DFT results

* tetragonal ScZrV2Bi2 intermetallic (#107): SCAN+rVV10 volume 20.2 Å³/atom
* rhombohedral Sn3Si4C3 (#160), (0001) biaxial strain, ε = +2%: r²SCAN (remark: doubtful) density of states within about 0.2 eV of the Fermi level 0.109 states/eV per atom, energy relative to the unstrained cell 7.780 meV/atom
* Rh2Ni2Mg3In (Fmmm): optB88-vdW density of states within about 0.2 eV of the Fermi level 0.250 states/eV per atom
* tetragonal Ag2BeGeSe4 (#121): HISS computed band gap 1.36 eV
* orthorhombic Zr4CN (#65), (010) biaxial strain, ε = +2%: GGA-PBEsol density of states within about 0.2 eV of the Fermi level 0.623 states/eV per atom, energy relative to the unstrained cell 14.19 meV/atom, mean in-plane stress, positive in tension 6.825 GPa
* trigonal calcium silver selenide CaAg2Se2 (#164): GGA-PBEsol mean electron mass 0.08 m_e
* rhombohedral titanium hafnium carbide Ti2Hf5C7 (#160): GGA-PBEsol bulk modulus 162 GPa
* orthorhombic Cu2SiO3 (#36): SevenNet-0 (machine-learned potential) (remark: doubtful) energy of formation -1.54 eV/atom
* hexagonal lanthanum indate (#194): r²SCAN volume 15.7 Å³/atom; vs experiment: LaInO3 (Pnma): volume = 13.97 Å³/atom (295 K, diffraction)
* Ag2CuSnS4 (I-4): LDA volume 20.8 Å³/atom
* hexagonal niobium monosulfide (#194), hexagonal wurtzite as starting point: GFN1-xTB (tight binding) volume 20.9 Å³/atom; vs experiment: volume = 15.42 Å³/atom (diffraction)
* monoclinic lead cadmium tin selenide Pb2CdSn3Se6 (#12): GGA-PBEsol mean distance from the Se site to its 6 nearest neighbours 2.982 Å
* rhombohedral AlSiS (#166), at 2 gigapascals: rev-vdW-DF2 volume 20.6 Å³/atom
* Ag5Y (P4/mmm): HSE computed band gap 0.00 eV
* RbBa2TaO5 (Immm): GGA-PBEsol static permittivity 28.8
* trigonal magnesium cadmium oxide Mg3CdO4 (#156): GGA-PBEsol bulk modulus 115 GPa
* cubic HfZrMn4 intermetallic (#216), uniaxial [110] strain of +1%, laterally clamped: TM net moment 0.51 μB/atom
* triclinic nickel niobium vanadium oxide NiNbVO6 (#1): GGA-PBEsol density 4.910 g/cm³, mean distance to the nearest neighbour 1.803 Å, lattice constant a 3.609 Å, lattice constant b 5.027 Å, lattice constant c 6.474 Å, mean distance from the Ni site to its 4 nearest neighbours 1.975 Å
* orthorhombic vanadium molybdenum silicide V3MoSi2 (#65): r²SCAN computed band gap 0.00 eV
* AgSnBr3 (P1): TASK mean electron mass 0.53 m_e
* AuBO2 (Fmmm): HSE12s computed smallest direct gap 2.668 eV, hole mass (harmonic mean over directions) 0.928 m_e
* tetragonal Li4IrCu intermetallic (#97): r²SCAN resistivity times mean free path, ρλ (along c) 14.55 10⁻¹⁶ Ω m²
* Hf2TiS2Se4 (P3m1), -1.5% biaxial strain in the (0001) plane: rVV10 volume 23.2 Å³/atom
* tetragonal Ca6MgCd3Al2 intermetallic (#107): r²SCAN density of states within about 0.4 eV of the Fermi level 0.559 states/eV per atom